First-principles data

| compound | space group | case | theory | result | expt. |
|---|---|---|---|---|---|
| Mn16SnGe | C2/m | +1.2% uniaxial strain along [010] | r2SCAN | maximum distance from Ge to its first-shell neighbors 2.640 Å; average strain perpendicular to the loading direction -0.394 % | - |
| Ti2Ta2Nb2C3 | C2/m | - | rSCAN | near-Fermi-level density of states (DOS, window half-width ≈ 0.2 eV) 0.500 states/eV per atom | - |
| AlInGa2PSb3 | P1 | P1 order with 83% unlike pairs | LDA | E_form -0.15 eV per atom | - |
| α-NiMoO4 | C2/m | +0.8% biaxial strain in the (100) plane | B3PW91 | magnetic moment 0.33 μ_B/atom | - |
| Cu3TlS6 | Cmmm | - | PBEsol | near-Fermi-level density of states (DOS, window half-width ≈ 0.2 eV) 0.746 states/eV per atom | - |
| LiVTe2 | P3m1 | - | r2SCAN | average volume per atom 22.1 A^3/atom | - |
| C3H9IGe | P21/m | - | rVV10 | E_form -0.25 eV per atom | - |
| chalcopyrite silver aluminum sulfide | - | under biaxial strain of -2% in the (100) plane | HSE06 | average volume per atom 21.0 A^3/atom | unstrained AgAlS2 (I-42d): volume 20.80 Å³/atom (diffraction) |
| MnFeNi4Ga2 | P4/mmm | - | r2SCAN | average volume per atom 11.8 A^3/atom | - |
| K2NaLaF6 | I4/m | +0.75% biaxial strain in the (001) plane | HSE06 | average volume per atom 18.4 A^3/atom | - |
| Zr4InBi | Cmmm | +3% biaxial strain in the (100) plane | PBEsol | average volume per atom 23.1 A^3/atom | - |
| BaSc2SnO6 | P4/mmm | - | r2SCAN | average volume per atom 13.7 A^3/atom | - |
| C4H6N2S2Sn | Pmmn | at 2 GPa | HSE06+D3 | average volume per atom 12.5 A^3/atom | C4H6N2S2Sn (Pmmn) at ambient pressure: volume 13.92 Å³/atom (174 K, diffraction) |
| NiVO4 | P2/c | at 4.5 GPa | PBEsol | near-Fermi-level density of states (DOS, window half-width ≈ 0.4 eV) 0.444 states/eV per atom; spin polarisation near the Fermi level 30.91 %; largest atomic spin magnetic moment 0.547 Bohr magnetons | - |
| Ti2Al3Pt3 | R-3m | - | EAM (force field) | compression modulus 131 GPa | - |
| Ni2AgS4 | P2/m | under biaxial strain of -0.8% in the (001) plane | PBEsol | calculated band-gap energy 0.00 eV | - |